Hf$_2$PbSiO$_8$ (space group I-4m2, #119) was studied in HSE06@PBE, where its theoretical smallest valence-to-conduction band gap at the same k-point equals 3.688 eV. ZnGeN$_2$ (space group P-6m2, #187) was studied in LAK (remark: doubtful: the k-mesh, or the interpolation on it, may be too coarse), where its N(E) within ~0.2 eV of E$_F$ equals 0.330 states/eV per atom. HfZr$_3$Se$_8$ (hafnium zirconium selenide) (space group P-3m1, #164) (-0.8% biaxial strain in the (0001) plane) was studied in GFN1-xTB (tight binding) (remark: doubtful: it relaxed to a cell whose proportions differ from the given one's by over 8%), where its frequency of the lowest Γ-point optical mode (negative values denote imaginary frequencies) equals 39.61 1/cm. As measured, YNbO4 (M fergusonite (monoclinic), C2/c) has a highest zone-centre phonon of 815 cm⁻¹ (powder, Raman-active modes only, Raman spectroscopy). Within SevenNet-l3i5 (machine-learned potential), YNbO4 (space group Cmmm) (remark: without LO-TO splitting) is found to have a highest optical phonon frequency at Γ of 762 1/cm. Within DFT (PBE), CdMg$_4$S$_4$Te (space group R3m, #160) is found to have a hole conductivity effective mass (directional harmonic mean) of 0.338 m0. Nb$_3$CN$_2$ (space group P-3m1, #164) was studied in PET-MAD-S 1.6 (machine-learned potential), where its heat of formation equals -1.00 eV per atom. Within GFN1-xTB (tight binding), Bi$_3$SbTe$_6$ (space group R3m, #160) (-1% biaxial strain in the (0001) plane) is found to have a cell volume per atom of 29.9 Å3/atom. the Na-In compound Na$_3$In (space group Fm-3m, #225) was studied in DFT (PBEsol), where its crystal density equals 2.663 g/cm^3, its ⟨d$_{NN}$⟩ equals 3.339 Å, its unit-cell edge length a equals 7.710 Å and its mean distance d$_{avg}$ of the 8 nearest atoms from the In site equals 3.339 Å. Within DFT (PBEsol), TiNiGe$_2$ (titanium nickel germanide) (space group Pmn2$_1$, #31) (-1.5% uniaxial strain along [100]) is found to have a N(E) within ~0.2 eV of E$_F$ of 0.426 states/eV per atom, an energy difference ΔE with respect to the unstrained lattice of 1.698 meV atom⁻¹ and a uniaxial stress (tension positive) of -2.334 GPa. TaPO (space group P2$_1$/c, #14) was studied in DFT (r2SCAN), where its theoretical energy band gap equals 0.00 eV. Within DFT (PBEsol), Li$_4$NbCu$_3$O$_8$ (lithium niobium copper oxide) (space group C2/m, #12) (+4.5% biaxial strain in the (001) plane) is found to have a cell volume per atom of 10.0 Å3/atom. Zr$_3$SiO$_8$ (space group P-43m, #215) was studied in PBEsol+U, where its cell volume per atom equals 10.4 Å3/atom. the Pt-Ni-Zn compound PtNi$_4$Zn$_5$ (space group C2/m, #12) (+1.5% uniaxial strain along [100]) was studied in DFT (PBE), where its uniaxial stress (tension positive) equals 1.595 GPa. In experiments on Si3N4 (P63), the formation enthalpy is -828 kJ/mol (powder, 298.15 K, fluorine combustion calorimetry). Within DFT (r2SCAN), willemite-II Si$_3$N$_4$ (space group I-43d, #220) (remark: doubtful: it includes the strain energy of another functional's geometry) is found to have a heat of formation of -1.12 eV per atom. MgAgB$_2$ (magnesium silver boride) (space group P-6m2, #187) (at 6 GPa) was studied in DFT (PBE), where its unit-cell edge length a equals 4.200 Å, its c-axis lattice parameter equals 3.198 Å, its crystal density equals 5.227 g/cm^3, its ⟨d$_{NN}$⟩ equals 2.012 Å and its mean distance d$_{avg}$ of the 3 nearest atoms from the Mg site equals 2.425 Å. Pb3Zr2O7 (space group I4/mmm) (at 6 GPa) was studied in revPBE, where its electron effective mass m* equals 0.42 m0.